Within r²SCAN+rVV10, AgHg2InTe4 (space group I-42m) is found to have a volume of 34 Å3/atom.
Within PBE0, silica (SiO2) (space group No. 119) is found to have a computed minimum direct energy gap of 8.24 eV and a ρ of 1.59 g/cm^3. Measurements on SiO2 (P42/mnm) find an optical gap of 8.75 eV (single crystal, 290 K, optical absorption threshold). Measurements on SiO2 (hexagonal quartz-like) find a density of 2.65 g/cm³.